Calculations on a sheet of monoclinic WMoS2Se2 in Pm (2 layers) with PBE0@PBE (remark: doubtful) yield an EA of 2.9 eV. Calculations on a sheet of BiSb3Te6 in Cm (3 layers) with PBE+D3(BJ) yield an EA of 4.3 eV. In the lab, GeSe (Pnma) shows an electron affinity of 4.27 eV (ionisation energy less the band gap). Calculations on a sheet of α-germanium(II) selenide (4 layers) with rev-vdW-DF2 yield an EA of 3.9 eV. Calculations on the (100) surface of InGa4As5 in I-4 (4.6 Å film) with DFT-r2SCAN yield an EA of 4.2 eV. With PBEsol+D3, we obtain for the (11-20) surface of CuPt-ordered InGaAs2 in R3m (10.4 Å film) an EA of 4.0 eV. Calculations on the (110) facet of tetragonal RbNaClI in P4mm (6.5 Å film) with HSE06@PBE yield an EA of 1.6 eV. Experimentally, the (10-10) surface of GaN (P63mc) has an electron affinity of 4.06 eV ((10-10) face, scanning tunnelling spectroscopy in vacuum). With revPBE, we obtain for the (10-10) facet of GaN (gallium mononitride) (8.4 Å film) an EA of 3.8 eV. With revPBE+D3(BJ), we obtain for the (100) surface of SiSn in Imm2 (4.2 Å film, hydrogen-capped) an EA of 2.9 eV.